Computed values

We ran AMSET without the carriers' screening of phonons (r2SCAN's bands fitted to HSE06's, with spin-orbit coupling) on LaCdAsO (P4/nmm, No. 129) (temperature: 300, bands: hse06, carriers: holes, doping: 19) and found that its hole mobility at 300 K (AMSET) is 47 cm²/(V s), its hole drift mobility along the second-best axis at T = 300 K from AMSET is 64 cm²/(V s), its polar optical phonon (POP) fraction of intrinsic hole scattering at 300 K is 98 %, its 1/τ_POP (holes, pure crystal, 300 K) is 77.1 per ps, its μh (p = 10¹⁹ cm⁻³, 300 K, AMSET) is 34 cm²/(V s) and its σ (p = 10¹⁹ cm⁻³, 300 K, AMSET) is 54 S/cm.
When CuHg2AlTe4 (Pmn21, No. 31) is calculated with AMSET without the carriers' screening of phonons (r2SCAN's bands fitted to HSE06's, with spin-orbit coupling), the hole mobility at 300 K (AMSET) is 69 cm²/(V s), the maximum p-type power factor at 300 K from AMSET is 7.3 μW/(cm K²), the p-type Seebeck coefficient S (10¹⁹ cm⁻³, 300 K, AMSET) is 203 uV/K, the figure of merit zT at 300 K and optimal hole doping, using an assumed value of κl is 0.15, the hole drift mobility along the second-best axis at T = 300 K from AMSET is 59 cm²/(V s) and the 1/τ_POP (holes, pure crystal, 300 K) is 60.5 per ps.
We ran AMSET (r2SCAN's bands fitted to HSE06's, with spin-orbit coupling) on BaSe2S (P-421m, No. 113) and found that its hole mobility at 300 K (AMSET) is 3 cm²/(V s), its maximum p-type power factor at 300 K from AMSET is 18.9 μW/(cm K²), its p-type Seebeck coefficient S (10¹⁹ cm⁻³, 300 K, AMSET) is 371 uV/K, its figure of merit zT at 300 K and optimal hole doping, using an assumed value of κl is 0.27, its hole drift mobility along the second-best axis at T = 300 K from AMSET is 3 cm²/(V s) and its 1/τ_POP (holes, pure crystal, 300 K) is 279.9 per ps.
We ran AMSET in r2SCAN with spin-orbit coupling on GeS2 (P42/nmc, No. 137) (temperature: 300, carriers: holes, doping: 19) and found that its hole mobility at 300 K (AMSET) is 14 cm²/(V s), its p-type Seebeck coefficient S (10¹⁹ cm⁻³, 300 K, AMSET) is 501 uV/K and its maximum p-type power factor at 300 K from AMSET is 44.2 μW/(cm K²).
When α-GeSe (temperature: 300, bands: hse06, carriers: holes, doping: 19) is calculated with AMSET without the carriers' screening of phonons (r2SCAN's bands fitted to HSE06's, with spin-orbit coupling), the hole mobility at 300 K (AMSET) is 34 cm²/(V s), the hole drift mobility along the second-best axis at T = 300 K from AMSET is 26 cm²/(V s), the polar optical phonon (POP) fraction of intrinsic hole scattering at 300 K is 91 %, the 1/τ_POP (holes, pure crystal, 300 K) is 50.3 per ps, the μh (p = 10¹⁹ cm⁻³, 300 K, AMSET) is 25 cm²/(V s) and the σ (p = 10¹⁹ cm⁻³, 300 K, AMSET) is 41 S/cm. Experiment gives it a hole mobility of 70 cm²/(V s) (295 K).